When Li₂Ba₂ZrS₅ (C2/m, No. 12) ((001) plane strained biaxially by -1%) is calculated with DFT-PBEsol, the E_strained − E_unstrained is 1.479 meV atom⁻¹ and the average in-plane normal stress (+ tensile, − compressive) is -1.067 GPa.
We ran DFT-r2SCAN on RhPt₃ (P4/mmm, No. 123) and found that its in-plane ρλ product is 3.740 10⁻¹⁶ Ω m², its (ρλ)_c is 4.505 10⁻¹⁶ Ω m² and its ΔE relative to Pm3̄m is 0.80 meV atom⁻¹.
We ran DD-r²SCANH on RbK₄CuO₂Te (P4/mmm, No. 123) (in the RbK₄CuO₂Se lattice) and found that its theoretical bandgap energy is 3.83 eV.
We ran DFT-PBEsol on BaRhGa3 (I4mm) and found that its single-crystal elastic constant C33 is 113.6 GPa, its single-crystal elastic constant C44 is 33.83 GPa, its unscreened plasma energy averaged over polarisation directions is 4.906 eV, its intraband plasma frequency ωp (E ∥ ab) is 5.382 eV, its c-axis unscreened plasma energy is 3.780 eV and its orientation-averaged ρλ product is 12.19 10⁻¹⁶ Ω m².
In the lab, MnSi (P213) shows a volume of 11.84 Å³/atom (diffraction). We ran DFT-HSE06 on B20 manganese silicide (P2₁3, No. 198) (remark: doubtful) and found that its cell volume per atom is 12.6 Å3/atom.
When AgGaSeTe (Cc, No. 9) is calculated with optB88-vdW, the cell volume per atom is 28.3 Å3/atom.
We ran DFT-HSE06 on Y2CuZnP2O2 (P-4m2) and found that its lowest zone-center optical phonon frequency (negative if imaginary) is 56.94 cm^-1.
When H₈PNF₂ (F4̄3m, No. 216) is calculated with GW (G0W0 from PBEsol), the theoretical bandgap energy is 8.55 eV.